r²SCAN+SOC run on IrPZr (P-62m), (10-10) surface, 22.1 Å thick film (remark: doubtful: it includes the strain energy of another functional's geometry) finished: surface energy σ = 2.09 J/m2
DFT (LDA) run on SrHN (Cmcm), (110) surface, 12.0 Å film (remark: doubtful: it includes the strain energy of another functional's geometry) finished: surface energy σ = 0.58 J/m2
DFT-r2SCAN run on CScSeY (R3m), neutral Sc-on-Y antisite defect, cell size N_atoms = 64 finished: average outward displacement of the defect's nearest neighbors = -0.072 angstrom, displacement d_max of the most displaced host atom = 0.077 angstrom
rev-vdW-DF2 run on IrSb2Sc6 (P31m) finished: near-Fermi-level density of states (DOS, window half-width ≈ 0.4 eV) = 1.112 states/eV per atom
r²SCAN+D4 run on AlAs7Ga3In3 (P1), neutral As-on-In antisite defect (site 2 of 3), supercell size: 28 atoms, reference: pure elements (remark: doubtful: it includes the strain energy of another functional's geometry) finished: formation enthalpy = 2.06 eV
DFT-r2SCAN run on Zr3TiAu4In8 (I4/mmm) finished: theoretical energy gap = 0.00 eV
DFT (LDA) run on aluminum diboride (P6/mmm), (10-11) surface, 6.1 Å thick film finished: workfunction = 4.72 eV
HISS run on Pt2RhSc (C2/m) finished: near-Fermi-level density of states (DOS, window half-width ≈ 0.4 eV) = 0.536 states/eV per atom
DFT-HSE06 run on Pd2SbY (P63/mmc) (remark: doubtful: it includes the strain energy of another functional's geometry) finished: E_f = -1.11 eV/atom
vdW-DF-cx run on rhenium trioxide (P6/mmm) (remark: doubtful: it includes the strain energy of another functional's geometry) finished: E_f = -1.46 eV/atom [experiment: ReO3 (Pm-3m): formation enthalpy = -620 kJ/mol, or -1.6 eV/atom (298 K)]
DFT-PBEsol run on Y3NbRu4 (P4/mmm), neutral Ru-on-Nb antisite, 32-atom cell finished: near-Fermi-level density of states (DOS, window half-width ≈ 0.4 eV) = 0.716 states/eV per atom
MS-B86bl run on Co2FeAl (Fm-3m), W substituting for Al, 1 in 8 (remark: doubtful: it includes the strain energy of another functional's geometry) finished: ΔE_sub = 1.68 eV
DFT-HSE06 run on half-Heusler AsHfRh (F-43m) finished: theoretical direct gap Eg,dir = 1.014 eV
PBEsol0 run on zinc metavanadate (C2) finished: theoretical widest gap in the density of states around EF = 4.844 eV, theoretical HOMO-LUMO gap = 4.844 eV [experiment: ZnV2O6 (C2/m): band gap = 2.09 eV (powder, diffuse reflectance)]
DFT-r2SCAN run on HfNb2Sn (P21/m), (0 1 0) surface, 7.2 Å thick film finished: surface energy σ = 2.10 J/m2
BEEF-vdW run on Cd2Cs3O8Ti2Tl (P-4) finished: electron effective mass m* = 0.73 m₀